DFT results

optPBE-vdW gives rhombohedral Hf2Mn3Nb (R-3m) a magnetization M of 0.41 Bohr magnetons per atom.
PET-MAD-S 1.6+D3(BJ) (machine-learned potential) gives triclinic C5H4N2O3S2 (P-1) (at a pressure of 1 GPa) a lowest zone-center optical phonon frequency (negative if imaginary) of 69.13 cm^-1.
r2SCAN gives AgCu5 (P2/m) an atomic volume of 12.5 Å^3/atom.
optB88-vdW gives orthorhombic S4Se4TaW3 (Imm2) an electronic density of states near the Fermi level (within about 0.4 eV) of 0.281 states/eV per atom.
PBEsol gives orthorhombic Ge2Ni (Cmce) (biaxially strained by +1% in the (010) plane) an electronic density of states near the Fermi level (within about 0.4 eV) of 0.374 states/eV per atom and an avg. in-plane stress (+ = tension) of 2.434 GPa.
rigid-ion Morse (force field) gives BaCaAl4O8 (Pm) (-2.25% biaxial strain in the (100) plane) an E_strain of 9.517 meV per atom and an avg. in-plane stress (+ = tension) of -6.365 GPa.
SevenNet-0+D3(BJ) (machine-learned potential) predicts that monoclinic C2O4P4Se3 (C2/c) has a formation energy of -0.62 eV per atom.
AM05 predicts that hexagonal Au2Bi3 (P6_3/mmc) has an electronic density of states near the Fermi level (within about 0.2 eV) of 0.449 states/eV per atom.
SCAN predicts that SnPbMg2Se2Te2 (P3m1) (-3% biaxial strain in the (0001) plane) has an atomic volume of 30.4 Å^3/atom.
As measured, unstrained OPb (P4/nmm) has a smallest direct gap of 2.84 eV (300 K, optical absorption). LDA predicts that β-OPb (biaxially strained by +3.6% in the (100) plane) has a calculated smallest valence-to-conduction band gap at the same k-point of 2.244 eV.
PET-OMat-S (machine-learned potential) predicts that monoclinic AuCu21Ir2 (P2/m) has a formation energy of 0.04 eV per atom.
evGW@r2SCAN gives rorisite (CaClF) (biaxially strained by -1.2% in the (001) plane) a calculated smallest valence-to-conduction band gap at the same k-point of 10.23 eV.
PET-OMAD-S (machine-learned potential) gives LiIn5S4Se4 (P-42m) (+2% uniaxial strain along [110]) an E_strain of 1.773 meV per atom and a longitudinal stress in uniaxial tension (+) or compression (−) of 1.076 GPa.
PBEsol gives V2Ni (I4/mcm) an atomic volume of 12.4 Å^3/atom.
In experiments on ZnTe (P63mc), the band gap is 2.3 eV (nanostructure, micro-photoluminescence of single nanowires at room temperature). HSE06 gives wurtzite ZnTe (P63mc) (+1% uniaxial strain along [11-20]) a calculated E_gap of 2.14 eV.
HSE06 gives monoclinic AlAs4GaIn3P (C2) (biaxially strained by -4.5% in the (100) plane) a maximum first-shell bond length around indium of 2.580 Å and a strain component in the direction normal to (100) of 4.613 %.
PBEsol predicts that tetragonal Fe3Ni3Pt2 (P-4m2) has a magnetization M of 1.39 Bohr magnetons per atom.
HSE06 gives 2H-BaNiO3 (biaxially strained by -2% in the (0001) plane) (remark: doubtful: two programs disagree under PBEsol) an E_strain of 8.287 meV per atom.
OFR2 predicts that rhombohedral CsF6Os (R-3m) (ε_[1-100] = +1%, uniaxial) has a magnetization M of 0.38 Bohr magnetons per atom.
LAK gives monoclinic O7Sc2Sn2 (C2/m) a formation energy of -2.71 eV per atom.
In experiments on Si2Zr (Cmcm) at ambient pressure, the volume is 16.79 Å³/atom (diffraction). r2SCAN gives C49 Si2Zr (at a pressure of 10 GPa) an atomic volume of 15.6 Å^3/atom.
LAK predicts that Fe2CrCSn (P4/mmm) has an electronic density of states near the Fermi level (within about 0.2 eV) of 0.604 states/eV per atom, a spin polarisation in the vicinity of the Fermi level of -9.50 % and a largest on-site spin moment of 2.732 μB.
SevenNet-0 (machine-learned potential) predicts that rhombohedral Nb4Ta3 (R3m) has a bulk modulus K of 183 GPa.
r2SCAN predicts that orthorhombic Ag2HfRb2Se4 (C222) (with the lattice vectors of Rb2Ag2HfS4) has a mean NN distance of 2.760 Å and a mean distance d_avg of the 3 nearest atoms from the Se site of 2.596 Å.
PBEsol predicts that monoclinic Te4V3 (C2/m) (+3% [100]/[010] shear strain) has an electronic density of states near the Fermi level (within about 0.2 eV) of 0.741 states/eV per atom, a spin polarisation in the vicinity of the Fermi level of 10.08 %, a largest on-site spin moment of 1.684 μB, an E_strain of 3.175 meV per atom and a shear stress of 1.624 GPa.
PBEsol gives monoclinic PbPd6Sb (C2/m) (ordered P4/mmm structure) an electronic density of states near the Fermi level (within about 0.4 eV) of 0.436 states/eV per atom.
PBEsol+DMFT gives orthorhombic FeRhZr2 (Cmmm) a largest long-lived d-shell local moment in the paramagnetic state of 0.737 μB, a maximum instantaneous local moment of a d shell of 1.852 μB and an effective mass enhancement of 1.711.
PBEsol predicts that Nb11W (Immm) has an electronic density of states near the Fermi level (within about 0.4 eV) of 1.301 states/eV per atom, a Voigt–Reuss–Hill shear modulus of 32.68 GPa, a Young's modulus (Voigt–Reuss–Hill average) of 92.74 GPa, a ν (Hill average) of 0.419, a polycrystalline longitudinal sound velocity of 4.934 km s⁻¹ and a v_t (polycrystal) of 1.842 km s⁻¹.
r2SCANh predicts that monoclinic HfSe12Zr3 (Cm) has a calculated smallest valence-to-conduction band gap at the same k-point of 1.504 eV.
HSE06+BSE gives monoclinic H2ILi (P2_1/m) (under biaxial strain of +1.5% in the (001) plane, other dimensions fixed) (remark: doubtful: the k-points may have missed a band edge, or a crossing of bands) a binding energy E_b of the lowest-energy direct exciton of 1.242 eV.
PBEsol gives Ba2LuInAu2Te6 (C2/m) (remark: without LO-TO splitting) a maximum zone-center phonon frequency (no LO-TO splitting) of 156 cm^-1.
EAM (force field) gives orthorhombic CoPd (Pnma) an atomic volume of 13.2 Å^3/atom.